First-principles data

* GeSiN2O (space group Cm), uniaxial strain ∥ [100]: +0.5%: PBEsol maximum distance from N to its first-shell neighbors 1.848 Å
* SnNbS2Se2 (space group P3m1): PBE+D3(BJ) E_form -0.56 eV per atom
* In3Na5O4 (space group Cmmm): MACE-MPA-0 (machine-learned potential) E_form -1.02 eV per atom
* 1T-PtSe2 (space group P-3m1), -0.75% biaxial strain in the (0001) plane: PBE+D3(BJ) atomic volume 19.7 Å^3/atom; vs observed: unstrained PtSe2 (P-3m1): volume = 20.18 Å³/atom (diffraction)
* BaSrGe2O6 (space group P4/mmm): SevenNet-0 (machine-learned potential) E_form -2.17 eV per atom
* C40 niobium disilicide (space group P6_422), (0001)-plane biaxial strain: -3.6%, cell clamped out of plane: r²SCAN calculated bandgap energy 0.00 eV; vs observed: unstrained NbSi2 (P6222): band gap = 0 eV (a metal, no gap)
* hexagonal yttrium orthoaluminate, ε_biax = +4.5% in the (11-20) plane: PET-OMat-S (machine-learned potential) energy difference ΔE with respect to the unstrained lattice 39.52 meV per atom, average in-plane stress (tensile positive) 11.54 GPa
* CdZnSe2 (space group P3m1): PBEsol E_form -0.59 eV per atom
* niobium phosphide (space group I4_1md), ε_biax = +1% in the (001) plane: PBE energy difference ΔE with respect to the unstrained lattice 3.295 meV per atom, average in-plane stress (tensile positive) 3.291 GPa
* Al6N5As (space group P3m1): PET-OMat-S (machine-learned potential) atomic volume 12.5 Å^3/atom
* Ta3VO10 (space group Pm), (001)-plane biaxial strain: +2%, cell clamped out of plane: PBE (remark: doubtful) directional harmonic mean hole mass ⟨1/mh*⟩⁻¹ 3.129 mₑ
* TiVW (space group Imma): LDA density of states within about 0.2 eV of the Fermi energy 1.208 states/eV per atom